tetragonal MnAu2 (I4/mmm, tetragonal)
functional: SevenNet-l3i5 (machine-learned potential)
formation energy per atom: -0.14 eV per atom

trigonal H2NiO2 (P-3m1, trigonal), at 2 GPa
functional: rev-vdW-DF2
average volume per atom: 7.4 A^3/atom
lab value: H2NiO2 (P-3m1) at ambient pressure: volume = 7.80 Å³/atom (293 K, diffraction)

rhombohedral KRbSn2O3 (R-3m, rhombohedral)
functional: HSE06@PBE
computed band gap: 1.55 eV

tetragonal ordered GaP0.5As0.5 (P-4m2, tetragonal), -0.5% biaxial strain in the (100) plane
functional: GGA-PBEsol
remark: without LO-TO splitting
highest Γ-point phonon frequency: 360 cm^-1

tetragonal Mn6Cu2CO (P4/mmm, tetragonal)
functional: DFT-LDA
density of states within about 0.2 eV of the Fermi energy: 0.950 states/eV per atom
DOS spin polarization near E_F: -21.47 %
largest atomic spin magnetic moment: 2.874 μ_B

TlCrO3 (Pnma)
functional: PBE+U
average volume per atom: 11.7 A^3/atom

tetragonal ReMnAl2Si2 (P-4m2, tetragonal)
functional: PET-OMat-S (machine-learned potential)
remark: not the ground state
formation energy per atom: -0.24 eV per atom

NbSiC2 (P3m1), P3m1 order with 25% unlike pairs
functional: GGA-PBEsol
cell length a: 3.196 Å
lattice parameter c: 10.94 Å
crystal density: 4.977 g/cm³
mean distance to the closest neighbouring atom: 1.962 Å

CaLu2ZrCu4 (R-3m), -1.5% uniaxial strain along [0001]
functional: PW91
density of states within about 0.2 eV of the Fermi energy: 0.769 states/eV per atom

Zr3Pt (P63/mmc)
functional: MACE-MPA-0 (machine-learned potential)
average volume per atom: 20.5 A^3/atom

orthorhombic LaPt2GeGa (Pmm2, orthorhombic)
functional: MS2
remark: doubtful: it includes the strain energy of another functional's geometry
formation energy per atom: -1.02 eV per atom

monoclinic Y3Sc4AlN8 (Pm, monoclinic)
functional: GGA-PBE
formation energy per atom: -1.65 eV per atom

tetragonal FeS (P4/nmm, tetragonal)
functional: r²SCAN
remark: not the ground state; doubtful: it relaxed to a cell whose proportions differ from the given one's by over 8%
density of states within about 0.2 eV of the Fermi energy: 0.580 states/eV per atom
avg. Fermi velocity v_F: 3.249 10⁵ m/s
DOS spin polarization near E_F: -56.10 %
largest atomic spin magnetic moment: 3.460 μ_B
lab value: FeS (P-62c): ordered moment = 3.21 μB (for Fe)

monoclinic Cd2Bi2S4IBr (Cm, monoclinic), +1.2% biaxial strain in the (001) plane
functional: GGA-PBEsol
average volume per atom: 25.5 A^3/atom

SnSi3O8 (Immm), -1.5% biaxial strain in the (010) plane
functional: r2SCAN+D3(BJ)-ATM
average volume per atom: 8.6 A^3/atom

tetragonal Li2TaAsO6 (P4/m, tetragonal)
functional: GGA-PBE
remark: without LO-TO splitting
highest Γ-point phonon frequency: 852 cm^-1

orthorhombic CoPtGeSi (Pmn21, orthorhombic)
functional: DFT-LDA
average volume per atom: 13.6 A^3/atom

rhombohedral CdPSe3 (R-3, rhombohedral)
functional: r2SCAN+D3(BJ)
computed band gap: 1.66 eV
lab value: band gap = 2.28 eV (rhombohedral)

monoclinic HfCo3Si4 (Pm, monoclinic)
functional: GGA-PBEsol
computed band gap: 0.00 eV

D019 MoRh3
functional: GGA-PBE
computed band gap: 0.00 eV

trigonal MgCd2ZnO4 (P3m1, trigonal)
functional: GGA-PBE
formation energy per atom: -1.48 eV per atom

tetragonal HfMoO5 (I4mm, tetragonal)
functional: r²SCAN
crystal density: 4.426 g/cm³
mean distance to the closest neighbouring atom: 1.856 Å
cell length a: 5.265 Å
lattice parameter c: 9.592 Å
average nearest-neighbor distance at the 5-coordinate Hf site: 2.002 Å

tetragonal ordered SnTe0.5S0.5 (P4/mmm, tetragonal)
functional: GGA-PBEsol
crystal density: 5.950 g/cm³
mean distance to the closest neighbouring atom: 3.023 Å
cell length a: 4.274 Å
lattice parameter c: 6.065 Å
average nearest-neighbor distance at the 6-coordinate Sn site: 3.026 Å

tetragonal TiO2 (P42/nmc, tetragonal)
functional: PBE0
computed band gap: 4.72 eV
lab value: TiO2 (phase not stated): band gap = 3.0 eV (298 K)